DFT results

A (11-20) slab of PtCoO2 delafossite (5.7 Å slab) was studied in PBE, where its work function equals 4.9 eV. Neutral sulfur on the selenium site (SSe) in a sheet of NbSSe (simulation box of 36 atoms) was studied in PBEsol (remark: doubtful), where its work function equals 5.7 eV. A freestanding sheet of hexagonal MoPBr [P63mc] (3 ML) was studied in PBE+D3(BJ) (remark: doubtful), where its work function equals 3.4 eV. A (10-10) slab of hcp palladium [P63/mmc] (7.1 Å slab) was studied in PBE (remark: doubtful: the cells may differ in a second way, such as a distortion that only some of them made, so their differences needn't come from the stated change), where its work function equals 5.3 eV. As measured, Pd (Fm-3m) has a work function of 4.99 eV (Richardson value, thermionic emission). Neutral lead on the zirconium site (PbZr) in a sheet of PbZrS2F2 (simulation box of 24 atoms) was studied in PBE (remark: doubtful), where its work function equals 6.9 eV. A (110) slab of tetragonal FeNi2 [I4/mmm] (8.9 Å slab) was studied in PBE, where its work function equals 4.6 eV. A (100) slab of tetragonal TaSiAs [P4/nmm] (8.7 Å slab) was studied in PBE, where its work function equals 4.4 eV. Within PBE, the (001) surface of MnP-type NiSi [Pnma] (11.2 Å film) is found to have a work function of 4.4 eV. Experimentally, NiSi (Pnma) has a work function of 4.82 eV. The (100) surface of SrAl4 [I4/mmm] (6.6 Å film) was studied in PBE+D3, where its work function equals 3.9 eV. As measured, SrAl4 (body-centred tetragonal, I4/mmm) has a work function of 3.05 eV (film, (001) face, UPS secondary electron cutoff). A (101) slab of β-molybdenum digermanide [I4/mmm] (9.3 Å slab) was studied in PBE, where its work function equals 4.8 eV. Within PBE+D3, a (001) slab of sodium thallide (NaTl) (thickness: approx. 8 Å) is found to have a work function of 3.0 eV. The (010) surface of TiGeSi [Fdd2] (10.8 Å film) was studied in r2SCAN, where its work function equals 3.9 eV. A (110) slab of B2 PdCu (8.5 Å slab) was studied in r2SCAN, where its work function equals 5.1 eV. Within PBEsol, the (110) surface of PtPdAuIn [Pmm2] (7.1 Å film) is found to have a work function of 4.9 eV. A (11-20) film of ScB2 (about 8 Å thick) was studied in PBEsol, where its work function equals 3.8 eV. A (100) slab of gamma-CuTi-type ZrAg (8.6 Å slab) was studied in LDA, where its work function equals 3.7 eV. A (110) slab of orthorhombic TiMoSi4 [F222] (6.1 Å slab) was studied in PW91, where its work function equals 4.1 eV. Within PBEsol, a (0001) slab of hexagonal Pb3Sn [P63/mmc] (8.5 Å slab) is found to have a work function of 4.0 eV. A (110) slab of cubic Li3Ag [Fm-3m] (4.5 Å slab) was studied in PBEsol, where its work function equals 3.1 eV. A (10-10) slab of NiAs-type nickel bismuthide (10.7 Å slab) was studied in PBEsol, where its work function equals 4.2 eV. Within PBEsol, a (11-20) slab of O3-sodium cobalt oxide [R-3m] (10.1 Å slab) is found to have a work function of 3.3 eV. A freestanding sheet of trigonal ReSSe [P-3m1] (3 ML) was studied in PBEsol (remark: doubtful), where its work function equals 3.9 eV. Within LDA, a sheet of MnFeSSe [Pmm2] (2 layers) (remark: doubtful: the cells may be in different spin or electronic states, so their differences needn't come from the stated change) is found to have a work function of 4.8 eV. A (100) slab of orthorhombic CoNi2Si6 [Immm] (5.7 Å slab) was studied in PW91, where its work function equals 4.8 eV. Within PBEsol, a (001) slab of orthorhombic Ti3CN2 [Immm] (4.5 Å slab) is found to have a work function of 3.2 eV. Within vdW-DF2, a (10-10) film of Sr (about 7 Å thick) is found to have a work function of 1.2 eV. A (110) slab of tetragonal niobium phosphide (NbP) [I41md] (8.2 Å slab) was studied in PBEsol, where its work function equals 4.0 eV. A (11-20) slab of hexagonal AgCu2Sn [P-6m2] (4.1 Å slab) was studied in LDA (remark: doubtful), where its work function equals 4.7 eV. A (11-20) slab of AlB2-type lutetium disilicide (8.2 Å slab) was studied in PBEsol, where its work function equals 4.0 eV. A (010) slab of orthorhombic titanium monosilicide (TiSi) [Cmmm] (6.2 Å slab) was studied in LDA, where its work function equals 3.8 eV. A (100) slab of orthorhombic ordered PdGe0.5Si0.5 [Pmn21] (5.2 Å slab) was studied in PBEsol, where its work function equals 4.7 eV. A (10-10) slab of α-Na2MgPb (8.9 Å slab) was studied in PBE, where its work function equals 3.1 eV.